First-principles data

With PBEsol, we obtain for intermetallic Ru3Co2 (I4/mmm) (+1.2% uniaxial strain along [001]) a volume of 12.2 Å³/atom.

Calculations on rhombohedral LaGaO3 (R-3c) with HSE06 yield a volume of 11.8 Å³/atom. In the lab, it shows a volume of 11.91 Å³/atom (diffraction).

With PET-OMat-S+D3(BJ) (machine-learned potential), we obtain for magnesium germanium nitride (R-3m) (-0.5% uniaxial strain along [1-100]) a volume of 9.4 Å³/atom.

Calculations on intermetallic ZrTi7Au2Ag2 (I4mm) (+0.75% biaxial strain in the (001) plane) with SevenNet-l3i5 (machine-learned potential) yield a volume of 17.9 Å³/atom.

Calculations on InAsO4 (C2221) with SevenNet-l3i5+D3(BJ) (machine-learned potential) yield a Hill shear modulus of 9.29 GPa, an E_Hill of 24.21 GPa, a ν (Hill average) of 0.302, a longitudinal acoustic velocity (polycrystalline average) of 2.663 km s⁻¹, an aggregate shear-wave velocity VS of 1.417 km s⁻¹ and a Debye temperature derived from elastic moduli of 190.4 K.

Calculations on CdZn4Se4Te (R3m) (+2% biaxial strain in the (0001) plane, other dimensions held) with r2SCAN yield a calculated Eg of 0.26 eV.

With PBEsol, we obtain for the iron nickel boride FeNi3B4 (Pmm2) a volume of 7.8 Å³/atom.

With PET-MAD-S 1.6 (machine-learned potential), we obtain for Pd3Bi2Se2 (C2/m) (-1.5% uniaxial strain along [001]) an elastic strain energy of 0.513 meV per atom and a uniaxial stress σ (positive in tension) of -0.523 GPa.

With PBEsol, we obtain for intermetallic V5Al4 (I4/mmm) a calculated Eg of 0.00 eV.

With rVV10, we obtain for C12H12Br2Cl2AuN2 (P-1) an electronic density of states near the Fermi level (within about 0.4 eV) of 0.091 states/eV per atom.

With PBEsol, we obtain for intermetallic Fe3PtPdNi7 (Pmmm) a total magnetic moment per atom of 1.13 μ_B/atom.

Calculations on the niobium molybdenum chromium nitride NbMo2CrN4 (P3m1) (P3m1 order with 9% unlike pairs) with LDA yield an electronic density of states near the Fermi level (within about 0.4 eV) of 0.562 states/eV per atom.

With r2SCAN, we obtain for Rb3CoH6 (Fm-3m) a lowest Γ-point phonon frequency excluding acoustic modes (imaginary reported as negative) of 81.90 cm⁻¹.

Calculations on intermetallic FeRh2In (P4/mmm) with PET-OMat-S (machine-learned potential) yield a ΔEf of -0.21 eV per atom.

With PBEsol, we obtain for BaSrNH (Cm) (+1% biaxial strain in the (010) plane) an elastic strain energy of 0.811 meV per atom and a mean in-plane stress σ∥ (positive = tensile) of 0.734 GPa.

With LDA, we obtain for Ti7AlN2 (Fm-3m) a bulk modulus B0 of 185 GPa.